Compound; Space group; Case; measured; Theory; Remark; Result
hexagonal Gd2O3; P-3m1; H_i^0, 30-atom supercell; -; r²SCAN; doubtful; "total magnetization of the cell 83.57 μB; maximum local spin moment 6.813 μB"
alpha-SnSe; -; two-dimensional (2D) nanosheet, 1L nanosheet; SnSe (orthorhombic (GeS-type, Pnma)): ionisation energy = 4.92 eV ((100) face, XPS secondary cut-off); optB86b-vdW; -; VBM depth below vacuum 4.38 eV
brucite MgH2O2; P-3m1; two-dimensional (2D) nanosheet, 3-layer; -; HSE06@PBE; -; electron affinity 0.85 eV
rhombohedral ZnSnTe2; R3m; -; -; MACE-MPA-0+D3(BJ) (machine-learned potential); -; lowest Γ-point phonon frequency excluding acoustic modes (imaginary reported as negative) 31.51 cm-1
cubic IrNbTa2; Fm-3m; Hf_Nb, site fraction 1/8; -; r²SCAN; -; density of states within about 0.4 eV of the Fermi energy 0.472 states/eV per atom
orthorhombic Si2N2O; Cmc2_1; (110)-oriented surface, 14.1 Å thick; -; PBE0; -; calculated direct band gap 6.181 eV
PdPtF6; R-3; -; volume = 13.11 Å³/atom (diffraction); GGA-PBE; -; mean atomic volume 14.4 Å3/atom
ScTaO4; I-4m2; (100) surface, 5.9 Å film; -; GGA-PBEsol; -; electron affinity 4.09 eV
monoclinic Al6MoTi; C2/m; -; -; r²SCAN; -; "cell parameter a 9.234 Å; b 3.776 Å; c lattice constant 7.627 Å"
rhombohedral ordered CrCl1.5Br1.5; R3; two-dimensional (2D) nanosheet, 1L nanosheet; -; MS2; doubtful; VBM depth below vacuum 6.98 eV
monoclinic ordered SnS0.5Se1.5; P2_1/m; -; -; PBEsol+D3(BJ); doubtful; conduction-band effective mass 0.33 m_e
monoclinic Co2Ru; C2/m; (001)-oriented surface, 11.4 Å thick; -; r²SCAN; -; "density of states within about 0.2 eV of the Fermi energy 1.017 states/eV per atom; spin polarisation of the electronic states near the Fermi level -27.03 %; maximum local spin moment 1.988 μB"